{"formula": "Cu4OSe", "sg": "P-43m", "case": "(110) surface, 6.6 Å film", "xc": "HSE06", "calculated direct band gap [eV]": 1.909}
{"formula": "ordered Ge0.5Si0.5O2", "sg": "I41md", "case": "Ge-site In, 1 in 6", "xc": "PBEsol", "unit cell dimension a [Å]": 6.162, "cell length c [Å]": 5.650, "doped-site bond distance d_avg, averaged over the 6 nearest neighbours [Å]": 2.049, "relative change in volume per atom [%]": 3.522}
{"formula": "Ir2Se3", "sg": "Pbcn", "case": "Co substituting for Ir, 12.5% Co", "xc": "r²SCAN", "calculated energy gap between occupied and unoccupied states [eV]": 0.124}
{"formula": "natroxalate (NaCO2)", "case": "(001) surface, 15.6 Å film", "xc": "r2SCAN+rVV10", "work function φ [eV]": 4.56}
{"formula": "trirutile Ta2VO6", "case": "vanadium-site Rh, 1 in 4", "xc": "PBEsol", "remark": "not the ground state; doubtful: the moment doesn't fit the electron count, so bands are partly filled on this k-mesh", "net μ_spin per cell [μB]": 9.331, "largest local magnetic moment (spin contribution) [μB]": 2.132}
{"formula": "c-zirconia", "case": "neutral H interstitial, 24-atom cell", "xc": "PBE", "maximum change in position of a host atom [Å]": 0.030}
{"formula": "vanadium aluminum carbide MAX phase", "sg": "P63/mmc", "case": "(10-10) surface, 5.0 Å film", "xc": "LDA", "work function φ [eV]": 4.51}
{"formula": "alpha-GeSe", "sg": "Pnma", "xc": "rev-vdW-DF2", "atomic volume [Å³ per atom]": 23.6, "experiment": "volume 22.91 Å³/atom (diffraction)"}
{"formula": "SnPbGe2", "sg": "Pmn21", "case": "(100) surface, 8.8 Å film", "xc": "r2SCAN+D3(BJ)", "remark": "doubtful", "density of states within about 0.2 eV of the Fermi energy [states/eV per atom]": 0.102}
{"formula": "ordered Sn0.25Si0.25Ge0.5", "sg": "P-4m2", "xc": "PET-MAD-S 1.6 (machine-learned potential)", "ΔH_mix relative to SiGe (F-43m) and SnGe (F-43m) [meV per atom]": 47.97}
{"formula": "ruthenium aluminide (RuAl)", "case": "(110) film, about 11 Å thick, with Ti for the outermost Al", "xc": "PBE", "average nearest-neighbor distance [Å]": 2.580, "height difference Δz between the highest and lowest atoms [Å]": 8.485, "distance from a substituted site to the nearest host atom in the film [Å]": 2.564}
{"formula": "Mg2LaTaO6", "sg": "R-3", "xc": "MACE-MPA-0+D3(BJ) (machine-learned potential)", "E_form [eV per atom]": -3.12}
{"formula": "24R-silicon carbide", "sg": "R3m", "case": "Si-site Al (site 8 of 8), 12.5% Al", "xc": "PBEsol", "unit cell dimension a [Å]": 3.083, "cell length c [Å]": 61.46, "doped-site bond distance d_avg, averaged over the 4 nearest neighbours [Å]": 1.994, "relative change in volume per atom [%]": 2.012}
{"formula": "AuAg2", "sg": "P-3m1", "case": "(0001) surface, 21.7 Å film", "xc": "PET-OMat-S (machine-learned potential)", "specific surface energy [J/m2]": 0.78}
{"formula": "barium disilicide (BaSi2)", "sg": "P6/mmm", "case": "(11-20) surface, 4.1 Å film", "xc": "PBE", "density of states within about 0.2 eV of the Fermi energy [states/eV per atom]": 0.380}
{"formula": "ZrPtGe2", "sg": "Pmn21", "case": "(100) surface, 8.2 Å film", "xc": "PBE", "work function φ [eV]": 4.09}
{"formula": "TiTaGe2Si2", "sg": "F222", "case": "(110) surface, 6.3 Å film", "xc": "PBEsol", "calculated bandgap energy [eV]": 0.00}
{"formula": "HfZr3Sn4Te16", "case": "sheet", "xc": "r²SCAN", "remark": "doubtful: it includes the strain energy of another functional's geometry", "mixing enthalpy ΔH_mix with respect to ZrSnTe4 and HfSnTe4 in the same 2D structure [meV per atom]": -0.023}
{"formula": "CrMoN2", "sg": "P63/mmc", "xc": "PET-OMat-S (machine-learned potential)", "E_form [eV per atom]": -0.50}
{"formula": "alpha-silicon nitride", "sg": "P31c", "case": "N-site O (site 1 of 4), 1 in 16", "xc": "PBEsol", "substitution energy E_sub [eV]": 1.26}
{"formula": "In9Ga3Se9TeS2", "sg": "P31m", "xc": "LDA", "calculated bandgap energy [eV]": 0.16}
{"formula": "gallium nitride (GaN)", "case": "neutral Li interstitial, under +4.5% of biaxial strain in the (0001) plane, 36-atom cell, N-rich", "xc": "PBE", "energy of formation [eV]": 1.32}
{"formula": "ordered Ba0.5Ca0.5Al3.5Ga0.5", "sg": "P2", "xc": "LDA", "remark": "doubtful: it includes the strain energy of another functional's geometry", "E_form [eV per atom]": -0.24}
{"formula": "CaZn2Sb2", "sg": "P-3m1", "xc": "LDA", "E_form [eV per atom]": -0.38}